DFT results

| formula | symmetry | system | functional | remark | ω_max(Γ) [cm⁻¹] | experiment |
|---|---|---|---|---|---|---|
| Mg4TeSe3 | P-43m, No. 215 | - | PBEsol+D3 | without LO-TO splitting | 333 | - |
| Ge5HfN8 | R-3m, No. 166 | - | SevenNet-l3i5+D3(BJ) (machine-learned potential) | without LO-TO splitting | 793 | - |
| Na3SbS3 | R3c | - | PET-OMat-S+D3(BJ) (machine-learned potential) | without LO-TO splitting | 328 | Na3SbS3 (P213): highest zone-centre phonon 334 cm⁻¹ (powder, FT-Raman) |
| Fe4HgPb | P-6m2, No. 187 | - | MACE-MPA-0 (machine-learned potential) | without LO-TO splitting | 201 | - |
| In3GaN3As | P3m1, No. 156 | (11-20) biaxial strain, ε = -1% | GFN1-xTB (tight binding) | without LO-TO splitting | 456 | - |
| Si5C3 | P-43m, No. 215 | (001) biaxial strain, ε = -3% | Tersoff (force field) | without LO-TO splitting | 1858 | - |
| Ge7Si | Amm2 | +6.75% shear strain between [001] and [100] | revPBE | without LO-TO splitting | 372 | - |
| Sc4GaN5 | R-3m, No. 166 | - | PET-OMAD-S (machine-learned potential) | without LO-TO splitting | 661 | - |
| AlPbTe | R-3m, No. 166 | - | DFT-LDA | without LO-TO splitting | 344 | - |
| W2MoSi6 | C222, No. 21 | (100) biaxial strain, ε = -1.2% | PET-OMAD-S (machine-learned potential) | without LO-TO splitting | 427 | - |
| AsSbSTe2 | R3m, No. 160 | - | SevenNet-0+D3(BJ) (machine-learned potential) | without LO-TO splitting | 201 | - |
| KLaSn2O6 | P4/mmm, No. 123 | - | CHGNet 0.3.0 (machine-learned potential) | without LO-TO splitting | 654 | - |
| CsCl-type InLa | - | - | DFT (r2SCAN) | without LO-TO splitting | 99 | - |
| RhMoAl2 | P4/mmm, No. 123 | - | DFT (PBE) | without LO-TO splitting | 380 | - |
| PbSnSb2 | R3m, No. 160 | - | PET-OMAD-S+D3(BJ) (machine-learned potential) | without LO-TO splitting | 193 | - |
| hexagonal lithium peroxide | - | (0001) plane strained biaxially by +1.5%, remaining dimensions unchanged | DFT (PBEsol) | without LO-TO splitting | 826 | unstrained LiO (P63/mmc): highest zone-centre phonon 788 cm⁻¹ (powder, Raman) |